## PdCo4Fe5 (space group P4/mmm)
GGA-PBE results
magnetic moment per atom: 2.12 μ_B/atom

## ReSTe (space group F-43m)
HSE results
calculated minimum direct band gap: 1.126 eV

## w-BN (space group P63mc), +2.25% shear strain between [1-100] and [11-20]
GGA-PBEsol results
remark: without LO-TO splitting
highest optical phonon frequency at Γ: 1118 cm⁻¹
lab value: unstrained BN (hexagonal layered (h-BN), P63/mmc): highest zone-centre phonon 1365 cm⁻¹ (powder, Raman spectroscopy)

## ordered W0.75Mo0.25Se2 (space group P-6m2), +3% [11-20] uniaxial strain, lateral dimensions fixed
DFT-LDA results
remark: doubtful
conduction-band effective mass: 0.81 m0